compound	symmetry	system	method	remark	result	observed
Mg4Te2I3Br	Cm	-	HSE06+D3(BJ)	-	bulk modulus 28 GPa	-
CsCl-type CoSi	Pm-3m	-4.5% biaxial strain in the (001) plane	r2SCAN+rVV10	-	density of states within about 0.2 eV of the Fermi level 0.378 states/eV per atom; mean Fermi velocity 4.820 10⁵ m/s; spin polarisation near the Fermi level -23.91 %; largest spin moment on one atom 0.632 μB; energy relative to the unstrained cell 18.93 meV/atom; mean in-plane stress, positive in tension -4.849 GPa	-
ordered Ca0.5Sr0.5PTe1.5Se1.5	P1	-	r2SCAN+D3(BJ)	-	volume 30.9 Å³ per atom	-
Tl2Te	P-3m1	-	HSE06	-	calculated band gap 0.40 eV	-
ordered In0.8Ga0.2N	I-4	-1.2% equibiaxial strain in (001)	HSE06	-	calculated band gap 0.90 eV	In0.8Ga0.2N (alloy, P63mc): band gap 0.98 eV (film, 10 K, photoluminescence)
C4H8N10O8	P-1	under 2 GPa pressure	LDA	doubtful	hole mass (harmonic mean over directions) 4.270 m_e	-
Fe7SnAl4	P-3m1	-	PBEsol+DMFT	-	calculated band gap 0.00 eV	-
Ti2NbMoSe8	Cm	-	rVV10	-	lattice constant a 26.37 Å; lattice constant b 3.466 Å; lattice constant c 6.067 Å; density 5.638 g/cm³; mean distance to the nearest neighbour 2.595 Å; β of the conventional cell 103.3 °	-
Ga4N3P	R3m	-	PBEsol	-	reflectance at 589 nm 21.08 %; refractive index at 589 nm 2.696; extinction coefficient at 589 nm 0.072; refractive index at 193 nm 2.260; extinction coefficient at 193 nm 2.307	-
ordered Mg0.25Hg0.75S0.5Se0.5	R3m	-	SevenNet-l3i5 (machine-learned potential)	-	volume 27.9 Å³ per atom	-
Nb3CoBi	P2_1/m	-	HSE06	-	volume 18.2 Å³ per atom	-
LiLuNiSi	F-43m	-	LDA	-	mean electron mass 0.70 electron masses	-
UPt2Si2	P4/nmm	-	PBEsol	-	net moment 0.40 μB per atom	-
GeSi5	P-3m1	uniaxial [0001] strain of +1%	r2SCAN	-	mean electron mass 0.27 electron masses	-
MnP-type VS	-	uniaxial [100] strain of +0.8%	SevenNet-l3i5 (machine-learned potential)	-	volume 13.6 Å³ per atom	unstrained VS (Pnma): volume 14.11 Å³/atom (diffraction)
Ir2Bi5O12	C2/m	-	PBEsol	-	volume 14.4 Å³ per atom	-
Ag4CuIn3	P3m1	-	r2SCAN	-	lattice constant a 3.107 Å; lattice constant c 18.18 Å; density 9.171 g/cm³; mean distance to the nearest neighbour 2.841 Å; shortest distance from Cu to its first shell of neighbours 2.669 Å; longest distance from Cu to its first shell of neighbours 2.724 Å	-
LuSiO	R-3m	shear strain of +1.12% between the [11-20] and [1-100] directions	r2SCAN-L	doubtful	mean electron mass 0.78 electron masses	-
Hf2Mn3Ru	R-3m	-	LDA	-	net moment 0.05 μB per atom	-
Fe8Co	I4/mmm	-	PBEsol	-	density of states within about 0.2 eV of the Fermi level 0.856 states/eV per atom; spin polarisation near the Fermi level 33.02 %; largest spin moment on one atom 2.369 μB	-
C8H8O2Te2	P-1	at 6 GPa	rVV10	-	density of states within about 0.4 eV of the Fermi level 0.087 states/eV per atom	-
Pt	R-3m	+1% equibiaxial strain in (0001)	r2SCAN	-	lattice constant a 2.775 Å; lattice constant c 20.89 Å; density 20.92 g/cm³; mean distance to the nearest neighbour 2.775 Å; shortest distance from Pt to its first shell of neighbours 2.775 Å; longest distance from Pt to its first shell of neighbours 2.838 Å	unstrained Pt (fc cubic, Fm-3m): density 21.5 g/cm³ (293 K)
CaYSe2	R-3m	-	LDA	-	density of states within about 0.2 eV of the Fermi level 0.360 states/eV per atom; mean Fermi velocity 6.391 10⁵ m/s	-
La2Mn17	R-3m	-	PBEsol	doubtful	net moment 0.27 μB per atom	-
RuAg7	I4/mmm	-	vdW-DF2	-	density of states within about 0.4 eV of the Fermi level 0.652 states/eV per atom; largest spin moment on one atom 0.835 μB	-
SrSb4O6Br2	I4/mmm	-	BEEF-vdW	-	energy of formation -1.51 eV per atom	-
FeCo4Pt6Ni	Pmm2	-	vdW-DF	-	net moment 1.08 μB per atom	-
C2H3P	Cmc2_1	under 1.5 GPa pressure	r2SCAN+rVV10	-	volume 11.3 Å³ per atom	-
Al3Mo2Cu	P4/mmm	(001)-plane biaxial strain: +2%, cell clamped out of plane	PET-OMAD-S (machine-learned potential)	-	energy relative to the unstrained cell 11.02 meV/atom; mean in-plane stress, positive in tension 5.819 GPa	-
CoIr6Al	P4/mmm	-	PET-OMat-S (machine-learned potential)	-	bulk modulus 279 GPa	-
Mg2Ni3Si Laves phase	-	-	MS-PBEl	-	density of states within about 0.2 eV of the Fermi level 0.386 states/eV per atom	-
TiCo2Sn	P4/mmm	-0.5% equibiaxial strain in (001)	r2SCAN	-	density of states within about 0.2 eV of the Fermi level 0.199 states/eV per atom; mean Fermi velocity 5.562 10⁵ m/s; spin polarisation near the Fermi level 78.80 %; largest spin moment on one atom 1.284 μB; energy relative to the unstrained cell 0.636 meV/atom; mean in-plane stress, positive in tension -1.444 GPa	unstrained TiCo2Sn (Fm-3m): ordered moment 1.03 μB (for Co, Moment per Co)